| compound | space group | method | result | measured |
|---|---|---|---|---|
| InScN$_2$ (indium scandium nitride) | Cm | r2SCAN0 | calculated electronic band gap 3.46 eV | - |
| AlB2-type TaB2 | P6/mmm | r²SCAN | mean atomic volume 9.1 Å^3/atom | volume 8.81 Å³/atom (diffraction) |
| rock-salt LaSb | Fm-3m | r²SCAN | electronic DOS in a window of about ±0.2 eV centered on the Fermi energy 0.075 states/eV per atom | - |
| CrFeO3 | R3c | GGA-PBE | magnetic moment per atom 0.00 μ_B/atom | - |